Computed values

formula & space group & method & result & experiment \\
\hline
orthorhombic HgO$_{2}$ & Pbca, No. 61 & r2SCAN+D4 & volume per atom 15 Å^3/atom & volume 14.62 Å³/atom (diffraction) \\
rhombohedral Ba$_{2}$PCl & R$\bar{3}$m, No. 166 & DD-r2SCANH with spin-orbit coupling & calculated energy gap 2.3 eV & - \\
tetragonal Ir$_{3}$AgZn$_{2}$Al$_{2}$ & P4/mmm, No. 123 & DFT (r2SCAN) & D$_{calc}$ 12.89 g/cm^3; formation energy ΔE$_{cp}$ relative to the most competing phases 33 meV atom⁻¹; cohesion energy 4.91 eV atom⁻¹; density of states at the Fermi level 0.25 per eV per atom & - \\
WOBr2 & C2/m & DFT (r2SCAN) & transparency bandwidth above the lowest plasmon energy 0.66 eV; hyperbolic bandwidth 2.03 eV; metric chroma (C*) 26; L* value 63; a* (CIE 1976 L*a*b*) 6; CIE 1976 colour parameter b* 26 & - \\
α-BiI & - & r2SCAN+D4 & m*$_{DOS}$,e 0.45 m₀; minimum CB to CB+1 separation ΔE$_{min}$ around the CBM 0.01 eV; m*$_{e}$ along the lightest axis 0.12 m₀; effective electron mass m$_{n}$* in the direction of largest mass 3.84 m₀; interband spacing to the next-higher band at the electron band edge 0.12 eV; hole DOS mass 0.96 m₀ & - \\
rhombohedral Zn$_{2}$PI & R$\bar{3}$m, No. 166 & r2SCAN+rVV10 & volume per atom 24 Å^3/atom & - \\
rhombohedral Ti$_{2}$AsTe$_{2}$ & R$\bar{3}$m, No. 166 & rev-vdW-DF2 & D$_{calc}$ 6.23 g/cm^3; formation energy ΔE$_{cp}$ relative to the most competing phases -8 meV atom⁻¹; density of states at the Fermi level 0.51 per eV per atom & - \\
hexagonal YNi$_{2}$Ir$_{3}$ & P6/mmm, No. 191 & DFT (r2SCAN) & heat of formation -0.4 eV atom⁻¹ & - \\
rhombohedral Cd$_{3}$(BO$_{3}$)$_{2}$ & R$\bar{3}$c, No. 167 & r2SCAN+rVV10 & D$_{calc}$ 6.17 g/cm^3; formation energy ΔE$_{cp}$ relative to the most competing phases 49 meV atom⁻¹; cohesion energy 4.97 eV atom⁻¹ & - \\
hexagonal Hg$_{3}$W$_{7}$P$_{2}$S$_{12}$ & P$\bar{6}$, No. 174 & HSE06 with spin-orbit coupling & HSE06+SOC band gap 1.57 eV; HSE06 spin splitting at the valence band maximum 502 meV; CB-edge spin splitting Δ$_{c}$ from HSE06 19 meV; valley splitting energy at the top of the valence band with the HSE06 hybrid functional 502 meV; offset of the smallest direct gap above the band gap from the HSE06 hybrid functional with spin-orbit interaction 0.00 eV & - \\
hexagonal RaSrAs$_{2}$ & P$\bar{6}$2m, No. 189 & hybrid DFT (HSE06) & calculated minimum direct band gap 0.99 eV & - \\
tetragonal LuAgSe$_{2}$ & I4$_{1}$md, No. 109 & r2SCAN+rVV10 & volume per atom 23 Å^3/atom & - \\
orthorhombic RbLiO & Pnma, No. 62 & DFT (r2SCAN) & D$_{calc}$ 3.56 g/cm^3; formation energy ΔE$_{cp}$ relative to the most competing phases 0 meV atom⁻¹; cohesion energy 3.24 eV atom⁻¹ & - \\
monoclinic LiSbO$_{3}$ & C2/m, No. 12 & DFT (r2SCAN) & volume per atom 12 Å^3/atom & LiSbO3 (Pnna): volume 10.78 Å³/atom (diffraction) \\
Ca3Mg3W2O12 & R3 & DFT (r2SCAN) & D$_{calc}$ 5.44 g/cm^3; cohesion energy 5.98 eV atom⁻¹ & - \\
tetragonal CuNbOCl$_{4}$ & P4/n, No. 85 & r2SCAN+rVV10 & D$_{calc}$ 3.71 g/cm^3; formation energy ΔE$_{cp}$ relative to the most competing phases 27 meV atom⁻¹; cohesion energy 4.28 eV atom⁻¹ & - \\
hexagonal YV$_{3}$B$_{2}$ & P6/mmm, No. 191 & DFT (PBEsol) & heat of formation -0.2 eV atom⁻¹ & - \\
triclinic Zn$_{2}$Si$_{5}$O$_{12}$ & P1, No. 1 & DFT (r2SCAN) & magnetic moment per atom 0.0 μB/atom & - \\
Nb3GaB5 & P-62m & DFT (r2SCAN) & magnetic moment per atom 0.0 μB/atom & - \\
epsilon-GaSe & - & r2SCAN+rVV10, averaged at 300 K & average effective mass of holes 0.37 m₀ & hole mass 1.1 m_e (epsilon (AB stacking), in the basal plane, 85 K, ARPES) \\
tetragonal HfSb$_{2}$ & P4/nmm, No. 129 & DFT (r2SCAN) & magnetic moment per atom 0.0 μB/atom & - \\
Hg3AsS4Cl & P31c & r2SCAN+rVV10 & D$_{calc}$ 6.34 g/cm^3; formation energy ΔE$_{cp}$ relative to the most competing phases 65 meV atom⁻¹; cohesion energy 2.38 eV atom⁻¹ & - \\
orthorhombic ThPdGa$_{2}$ & Cmcm, No. 63 & DFT (r2SCAN) & volume per atom 20 Å^3/atom & - \\
Pd5AgP & P4/mmm & DFT (r2SCAN) & magnetic moment per atom 0.0 μB/atom & - \\
monoclinic Hg$_{3}$TiTcO$_{3}$F$_{7}$ & Pc, No. 7 & r2SCAN with independent particles and HSE06's gap, at 589 nm & double refraction at 589 nm (if that is longer than the direct-gap wavelength) 1.412; refractive index n at 589 nm (below the direct band gap) 2.75 & - \\
4Hb-TaS2 & P63/mmc & r2SCAN, from the optical spectrum & free-carrier plasma energy 3.53 eV & - \\
PtInAl & R-3m & DFT (r2SCAN) & heat of formation -0.8 eV atom⁻¹ & - \\
monoclinic PdZr$_{2}$Se$_{2}$S$_{4}$ & C2/m, No. 12 & r2SCAN+rVV10 & magnetic moment per atom 0.0 μB/atom & - \\
rhombohedral ScNbN$_{2}$ & R$\bar{3}$m, No. 166 & DFT (r2SCAN) & D$_{calc}$ 6.35 g/cm^3; cohesion energy 6.80 eV atom⁻¹; density of states at the Fermi level 0.014 per eV per atom & - \\
CaNiPH & P4/nmm & DFT (PBEsol) & phonon-limited resistivity along the most conductive direction at 300 K 20.01 micro-ohm cm; ρ$_{max}$/ρ$_{min}$ over crystal directions 11.21; 300 K nanowire resistivity for a square cross section 8 nm on a side 28.1 micro-ohm cm & - \\
orthorhombic BaRhPd & Imma, No. 74 & DFT (r2SCAN) & volume-normalized absorption cross-section of a small spherical particle in water, averaged over λ = 700–1350 nm 5.9 μm² per μm³; volume-normalized absorption cross-section of a small spherical particle in water, averaged over λ = 400–700 nm 15.8 μm² per μm³ & - \\
monoclinic AgAuI$_{2}$ & C2, No. 5 & at 0 K, r2SCAN & largest clamped electro-optic coefficient 6.75 pm/V; maximum clamped electro-optic figure of merit n³r 91.1 pm/V; clamped (n³r/ε)_max with ε along the field 10.99 pm/V & - \\